DFT results

SCAN+rVV10 predicts that tetragonal CsRbWO4 in #82 has an E_form of -2.29 eV/atom. vdW-DF-C09 predicts that tetragonal NbSnAs in #129 has an E_form of -0.12 eV/atom. WC gives monoclinic Ni3Ag2CuSn2 in #6 (remark: doubtful: it includes the strain energy of another functional's geometry) an E_form of 0.06 eV/atom. SevenNet-l3i5 (machine-learned potential) predicts that monoclinic Mn3Ag11 in #12 has an E_form of 0.12 eV/atom. RPA@r2SCAN predicts that orthorhombic NbAlF5 in #71 (remark: doubtful: a missing or small moment may come from starting with too little spin, or none) has an E_form of -2.88 eV/atom. r2SCAN+D3(BJ) gives LiHg2AlSe4 in I-4 an E_form of -0.76 eV/atom. MACE-MPA-0 (machine-learned potential) gives orthorhombic IrCo5Pt2 in #38 an E_form of -0.04 eV/atom. mBEEF gives Sc2MnIr3 in P-3m1 (remark: doubtful: it includes the strain energy of another functional's geometry) an E_form of -0.77 eV/atom. r2SCAN gives orthorhombic Ba4CuAuSi6 in #42 an E_form of -0.58 eV/atom. PBEsol+D3(BJ) predicts that monoclinic Ag2Al2S3Te in #5 (remark: doubtful: it includes the strain energy of another functional's geometry) has an E_form of -0.60 eV/atom. PBEsol predicts that trigonal MgZn3Se2Te2 in #156 has an E_form of -0.58 eV/atom. WC predicts that trigonal ScAl6GaP8 in #156 (remark: doubtful: it includes the strain energy of another functional's geometry) has an E_form of -0.59 eV/atom. r2SCAN gives tetragonal TiFe2Cd in #123 (remark: doubtful: it relaxed to a cell whose proportions differ from the given one's by over 8%) an E_form of 0.14 eV/atom. rSCAN gives monoclinic CsAlSe2 in #15 (remark: doubtful: it includes the strain energy of another functional's geometry) an E_form of -1.38 eV/atom. MACE-MPA-0 (machine-learned potential) gives tetragonal In4AlP3As2 in #119 an E_form of -0.28 eV/atom. PBEsol gives trigonal Hg2ZnTe3 in #164 an E_form of -0.10 eV/atom. SCAN+rVV10 gives rhombohedral Pb7S5Se2 in #166 (remark: doubtful: it includes the strain energy of another functional's geometry) an E_form of -0.60 eV/atom. SevenNet-0 (machine-learned potential) predicts that hexagonal YOF in #194 has an E_form of -3.62 eV/atom. Experiment gives YOF (R-3m) a formation enthalpy of -1235 kJ/mol (powder, 298 K, oxide melt drop solution calorimetry). PBEsol predicts that rhombohedral Ba2AuO2I in #166 has an E_form of -2.00 eV/atom. PET-OMat-S (machine-learned potential) predicts that orthorhombic ZrNb3AlN5 in #44 has an E_form of -1.12 eV/atom. SevenNet-l3i5 (machine-learned potential) gives tetragonal Fe5SnAl4 in #123 an E_form of -0.29 eV/atom. PBEsol predicts that monoclinic Zr2Ta2C3 in #12 has an E_form of -0.83 eV/atom. RPA@r2SCAN gives cubic NaSrSnNbO6 in #216 an E_form of -2.59 eV/atom. r2SCAN gives monoclinic Sc8Ge2N2Se3S in #12 an E_form of -1.59 eV/atom.